With MACE-MPA-0 (machine-learned potential), we obtain for SnGeN2 (Ima2) a volume of 14 A^3/atom. Calculations on monoclinic Al6PAs2Sb3 (Pm, #6) with PET-OMat-S (machine-learned potential) yield a volume of 26 A^3/atom. With PBE+D3(BJ), we obtain for monoclinic SnZrSe4 (P2/m, #10) a volume of 25 A^3/atom. With r2SCAN, we obtain for monoclinic titanium aluminide (TiAl) (C2/m, #12) a volume of 16 A^3/atom. With PBEsol, we obtain for rhombohedral Nb2LiNaO6 (R3, #146) a volume of 11 A^3/atom. With PET-OMat-S (machine-learned potential), we obtain for tetragonal SrBaCl4 (P4/mmm, #123) a volume of 32 A^3/atom. With PBEsol, we obtain for triclinic Ba3B6Ge2O16 (P-1, #2) a volume of 12 A^3/atom. In experiments on it, the volume is 11.74 Å³/atom (293 K, diffraction). With PET-OMat-S (machine-learned potential), we obtain for monoclinic Zn5Mg3Cd2Te10 (Pm, #6) a volume of 32 A^3/atom. With PBEsol, we obtain for orthorhombic cobalt ditelluride (CoTe2) (Pnnm, #58) a volume of 21 A^3/atom. As measured, it has a volume of 21.60 Å³/atom (diffraction). With PET-OMAD-S+D3(BJ) (machine-learned potential), we obtain for Sb2S3 (R-3m) a volume of 22 A^3/atom. Experimentally, Sb2S3 (Pnma) has a volume of 24.36 Å³/atom (diffraction). Calculations on half-Heusler NiLuSb (F-43m, #216) with PBEsol yield a volume of 20 A^3/atom. Experiment gives it a volume of 20.04 Å³/atom (diffraction). With PBE, we obtain for monoclinic AlScGa2In4N8 (C2, #5) a volume of 14 A^3/atom.